Calculated properties

compound; space group; system; expt.; functional; volume [Å³/atom]
AlN; -; +2% axial strain in the [11-20] direction; unstrained AlN (P63mc): volume 10.43 Å³/atom (diffraction); PET-MAD-S 1.6 (machine-learned potential); 11
monoclinic Rb2CaHfSe4; C2/m; +1.2% axial strain in the [100] direction; -; PBE; 30
rhombohedral CdGePAs; R3m; -2% axial strain in the [0001] direction; -; PET-OMAD-S (machine-learned potential); 24
rhombohedral Ge; R-3m; -; Ge (Fd-3m): volume 22.63 Å³/atom (298 K, diffraction); LDA; 22